DFT-PBEsol run on 2H-carborundum (P6₃mc, hexagonal), -0.75% (10-10) biaxial strain finished: volume per atom = 10.2 Å³ per atom [measured: unstrained SiC (P63mc): volume 10.34 Å³/atom (diffraction)]
DFT-PBEsol run on tetragonal ordered Ba₀.₅Ca₀.₅TiO₃ (P4/mmm, tetragonal), under uniaxial strain of +2% in the [001] direction finished: average lateral strain = -0.465 %
DFT-HSE06 run on orthorhombic Ba₂AsVO₆ (Amm2, orthorhombic) finished: theoretical E_gap = 0.00 eV
DFT-r2SCAN run on TaVSe5 (Pm) finished: density of states within about 0.2 eV of the Fermi energy = 0.555 states/eV per atom